{"compound": "Fe₃₂AsS₃₁", "space_group": "P4mm", "method": "a Pourbaix diagram (r2SCAN, with tabulated energies of ions and oxides)", "largest share of its atoms other than O and H that dissolve or leave as gas at pH 0 from −0.2 to 0.2 V [%]": 100, "volume of the solids with oxygen that it turns into where it is least stable at pH 0 from −0.2 to 0.2 V, over its own": 0.00, "largest driving force to decompose in water at pH 0 from −0.2 to 0.2 V [eV per atom]": 0.43}